PET-OMAD-S (machine-learned potential) run on SrAl4 (I4/mmm) finished: mean atomic volume = 21.7 Å3/atom
DFT-LDA run on fluorite-type PtAl2 (Fm-3m) finished: mean atomic volume = 16.7 Å3/atom; vs experiment: volume 17.20 Å³/atom (diffraction)
r²SCAN run on Li2O (Fm-3m) finished: mean atomic volume = 8.0 Å3/atom; vs experiment: volume 8.23 Å³/atom (diffraction)
optB86b-vdW run on B2 CoAl (Pm-3m), +1% axial strain in the [001] direction finished: mean atomic volume = 11.4 Å3/atom
LAK run on frankdicksonite (BaF2), external pressure of 5 GPa finished: mean atomic volume = 18.8 Å3/atom; vs experiment: BaF2 (Fm-3m) at ambient pressure: volume 19.86 Å³/atom (diffraction)
GGA-PBEsol run on HgZn2SSe2 (I-4m2) finished: mean atomic volume = 23.3 Å3/atom
GGA-PBE run on rock-salt LaS (Fm-3m) finished: mean atomic volume = 25.4 Å3/atom; vs experiment: volume 24.24 Å³/atom (diffraction)
GGA-PBEsol run on rock-salt HfN, +3% (001) biaxial strain finished: mean atomic volume = 12.0 Å3/atom; vs experiment: unstrained HfN (Fm-3m): volume 11.53 Å³/atom (diffraction)
PET-OMAD-S (machine-learned potential) run on Cu (Fm-3m), external pressure of 3 GPa finished: mean atomic volume = 11.1 Å3/atom; vs experiment: Cu (Fm-3m) at ambient pressure: volume 11.81 Å³/atom (diffraction)
GGA-PBEsol run on rock-salt NaCl finished: mean atomic volume = 22.1 Å3/atom; vs experiment: volume 22.42 Å³/atom (295 K, diffraction)
GGA-PBEsol run on face-centered cubic Au, external pressure of 1.5 GPa finished: mean atomic volume = 16.8 Å3/atom; vs experiment: Au (Fm-3m) at ambient pressure: volume 16.88 Å³/atom (293 K, diffraction)
vdW-DF-cx run on NiAs-type SnCu, external pressure of 4 GPa finished: mean atomic volume = 18.1 Å3/atom; vs experiment: SnCu (P63/mmc) at ambient pressure: volume 19.33 Å³/atom (diffraction)
DFT-LDA run on BN (P-6m2) finished: mean atomic volume = 8.6 Å3/atom; vs experiment: BN (F-43m): volume 5.91 Å³/atom (diffraction)
DFT-LDA run on hcp Ru (P63/mmc) finished: mean atomic volume = 13.1 Å3/atom; vs experiment: volume 13.55 Å³/atom (diffraction)
PET-OMAD-S (machine-learned potential) run on Y2ZnCu (Fm-3m) finished: mean atomic volume = 21.0 Å3/atom
r²SCAN run on ordered Ga0.5Al0.5P (P-4m2), +2% (001) biaxial strain finished: mean atomic volume = 20.8 Å3/atom
revPBE run on RhIrAgCu (P3m1) finished: mean atomic volume = 14.9 Å3/atom
GGA-PBE run on D022 TaAl3 (I4/mmm) finished: mean atomic volume = 16.0 Å3/atom; vs experiment: volume 15.75 Å³/atom (293 K, diffraction)
GGA-PBEsol run on AlBP2 (P3m1), +0.5% (11-20) biaxial strain finished: mean atomic volume = 15.9 Å3/atom
PET-OMat-S (machine-learned potential) run on NiAgCu2 (I4/mmm) finished: mean atomic volume = 13.0 Å3/atom
GGA-PBEsol run on Be (P63/mmc), at 2.5 GPa finished: mean atomic volume = 7.7 Å3/atom; vs experiment: Be (P63/mmc) at ambient pressure: volume 8.11 Å³/atom (diffraction)
PET-OMAD-S (machine-learned potential) run on anti-CdCl2-type Cs2O finished: mean atomic volume = 33.4 Å3/atom; vs experiment: volume 33.10 Å³/atom (diffraction)
PET-OMat-S (machine-learned potential) run on ZrWGe2 (P-6m2) finished: mean atomic volume = 18.8 Å3/atom
DFT-LDA run on Si3C5 (P-43m) finished: mean atomic volume = 8.9 Å3/atom